Computed values

BN (P-6m2, no. 187); rev-vdW-DF2; cell volume per atom: 8.8 Å³/atom; vs experimental value: BN (F-43m): volume 5.91 Å³/atom (diffraction)
SnGeBi4Te8 (C2/m); SevenNet-0 (machine-learned potential) (remark: doubtful: it includes the strain energy of another functional's geometry); ΔEf: -0.26 eV/atom
PbSnSe2 (R-3m, no. 166), (11-20)-oriented surface, d_slab = 4.3 Å; SevenNet-l3i5 (machine-learned potential); γ_surf: 0.14 J/m^2
ordered Hf0.8Ti0.2N (I4/mmm, no. 139), (110)-oriented surface, d_slab = 6.7 Å; PET-MAD-S 1.6 (machine-learned potential); γ_surf: 1.43 J/m^2